Computed values

Within PET-OMat-S (machine-learned potential), rhombohedral CdAc4HgGe2 (cadmium actinium mercury germanide) (space group R-3m, no. 166) (remark: without LO-TO splitting) is found to have an ω_max(Γ) of 108 1/cm.
Within B3LYP, orthorhombic RbSrI3 (rubidium strontium iodide) (space group Pnma, no. 62) is found to have a calculated VBM–CBM gap of 5.06 eV.
CaSc2Sn2 (space group P4mm) (at 8 GPa) was studied in DFT (PBEsol), where its ΔV/V0 equals -19.20 %.
hexagonal GaNbC2 (gallium niobium carbide) (space group P6_3mc, no. 186) (using the GaVC2 cell parameters) was studied in SevenNet-l3i5 (machine-learned potential) (remark: without LO-TO splitting), where its ω_max(Γ) equals 789 1/cm.
Within DFT (PBE), wurtzite ZnS (space group P63mc) is found to have a min. optical phonon freq. at Γ (imag. as negative) of 70.25 1/cm, an average high-frequency dielectric constant of 5.869, a polarization-averaged long-wavelength refractive index of 2.423 and a linear birefringence (e-ray index minus o-ray index) of 0.025. As measured, ZnS (phase not stated) has a refractive index of 2.35 (at 589 nm, 293 K). As measured, ZnS (wurtzite, P63mc) has a size of the birefringence of 0.004 (single crystal, at 1400 nm). As measured, ZnS (zincblende, F-43m) has an electronic permittivity of 5.15.
ScPO4 (space group I-4) was studied in PBE+D3(BJ)-ATM, where its second-order elastic constant C33 equals 29.08 GPa, its second-order elastic constant C44 equals 1.71 GPa, its Poisson's ratio (Voigt–Reuss–Hill average) equals 0.200, its longitudinal wave speed cL in a polycrystal equals 2.856 km/s, its polycrystalline shear wave velocity equals 1.748 km/s and its elastic Debye temperature θD equals 210.7 K.
Within MACE-MPA-0 (machine-learned potential), rhombohedral KLaTe2 (potassium lanthanum telluride) (space group R-3m, no. 166) (-3% strain along the [1-100] axis, no transverse cell relaxation) is found to have a strain energy of 5.993 meV atom⁻¹ and a longitudinal stress in uniaxial tension (+) or compression (−) of -1.586 GPa.
orthorhombic KTlAl2F8 (potassium thallium aluminum fluoride) (space group Cmmm, no. 65) (under biaxial strain of +2% in the (001) plane, other dimensions fixed) was studied in DFT (PBEsol), where its harmonic mean of the directional hole effective masses equals 1.408 m_e, its strain energy equals 3.111 meV atom⁻¹ and its direction-averaged in-plane stress σip (positive for tension) equals 2.372 GPa.
trigonal ordered Cd0.5Zn0.5Se (space group P3m1, no. 156) was studied in DFT (PBEsol), where its CBM effective mass equals 0.07 m_e.
Within GFN1-xTB (tight binding), trigonal ordered NbS1.5Se0.5 (space group P3m1, no. 156) is found to have a volume per atom of 16.5 A^3/atom.
Within DFT (PBEsol), orthorhombic MoCr2Si6 (molybdenum chromium silicide) (space group C222, no. 21) (biaxially strained by -1.6% in the (001) plane) is found to have a calculated direct gap Eg,dir of 0.509 eV.
Within DFT (PBE), La2Pb (space group P63/mmc) is found to have a B0 of 44 GPa.
hexagonal HfRhSi (hafnium rhodium silicide) (space group P-62m, no. 189) was studied in DFT (PBE), where its ΔEf equals -1.02 eV per atom.
cubic Ba2BiO6Ta (+0.75% strain applied along the [001] axis) was studied in DFT (PBE), where its calculated direct gap Eg,dir equals 2.654 eV. In experiments on Ba2BiO6Ta (R-3), the band gap is 3.2 eV (film, 40 nm, optical absorption).
VHf2NbO8 (space group Cmm2) was studied in DFT (LDA), where its total magnetic moment per atom equals 0.17 Bohr magnetons per atom.
Ga4Te2SeS (space group P3m1) (-2.4% biaxial strain in the (0001) plane) was studied in PBE+D3(BJ) (remark: without LO-TO splitting), where its ω_max(Γ) equals 308 1/cm.
RuCoSi4 (space group R-3m) (at 6 GPa) was studied in MS2, where its DOS within ~0.2 eV of EF equals 0.332 states/eV per atom.
rhombohedral N2SiZn (space group R3m, no. 160) was studied in DFT (PBE), where its CBM effective mass equals 0.23 m_e.
monoclinic SbSe5Ta (space group Pm, no. 6) (under 2 GPa) was studied in PBE+D3(BJ), where its lattice parameter a equals 5.370 angstrom, its b-axis length equals 3.953 angstrom, its lattice constant c equals 8.949 angstrom, its ρ equals 6.193 g/cm3, its mean NN distance equals 2.551 angstrom and its smallest first-neighbour distance of antimony equals 2.631 angstrom.
cubic BaSrTi2O6 (barium strontium titanium oxide) (space group Fm-3m, no. 225) (biaxially strained by -1.2% in the (110) plane) was studied in CHGNet 0.3.0 (machine-learned potential), where its strain energy equals 3.611 meV atom⁻¹ and its direction-averaged in-plane stress σip (positive for tension) equals -3.838 GPa.
Within DFT (r2SCAN), tetragonal PbCdH4 (lead cadmium hydride) (space group P4/mmm, no. 123) (under 4 GPa) is found to have a DOS within ~0.2 eV of EF of 0.073 states/eV per atom.
Within DFT (r2SCAN), tetragonal PbSi (space group I-4m2, no. 119) (using the SiSn cell parameters) is found to have a DOS within ~0.2 eV of EF of 0.380 states/eV per atom and a mean Fermi velocity ⟨vF⟩ of 13.40 10⁵ m/s.
Na3VO4 (space group I-42m) (on the lattice of Ag3VO4) was studied in HSE06+D3(BJ), where its calculated direct gap Eg,dir equals 5.764 eV.
Within MACE-MPA-0 (machine-learned potential), tetragonal ordered Ge0.5Sn0.5O2 (space group P-42_1m, no. 113) is found to have a ΔEf of -1.77 eV per atom.